When indium disilicate [P21/c] is calculated with DFT (r2SCAN) (remark: without LO-TO splitting), the top zone-centre optical mode is 1199 cm^-1. In the lab, In2Si2O7 (C2/m) shows a highest zone-centre phonon of 1175 cm⁻¹ (infrared spectroscopy).

When copper indium diselenide [R3m] is calculated with PET-OMAD-S (machine-learned potential) (remark: without LO-TO splitting), the top zone-centre optical mode is 229 cm^-1. As measured, CuInSe2 (I-42d) has a highest zone-centre phonon of 212 cm⁻¹ (unpolarised far-infrared reflectivity).

When Zn2HfO4 [Pbam] is calculated with PET-MAD-S 1.6 (machine-learned potential) (remark: without LO-TO splitting), the top zone-centre optical mode is 709 cm^-1.

We ran DFT (r2SCAN) on CsMg4P3 [P4/mmm] (remark: without LO-TO splitting) and found that its top zone-centre optical mode is 364 cm^-1.

We ran hybrid DFT (HSE06) on LaTi2InC [P4/mmm] (remark: doubtful: the cells may be in different spin or electronic states, so their differences needn't come from the stated change; without LO-TO splitting) and found that its top zone-centre optical mode is 455 cm^-1.

We ran GFN1-xTB (tight binding) on InGa3P2As2 [R3m] (remark: without LO-TO splitting) and found that its top zone-centre optical mode is 342 cm^-1.

We ran MACE-MPA-0 (machine-learned potential) on PdNaCsO2 [C2/m] (remark: without LO-TO splitting) and found that its top zone-centre optical mode is 489 cm^-1.

When AuPt2Y2 [Immm] is calculated with PET-OMat-S (machine-learned potential) (remark: without LO-TO splitting), the top zone-centre optical mode is 184 cm^-1.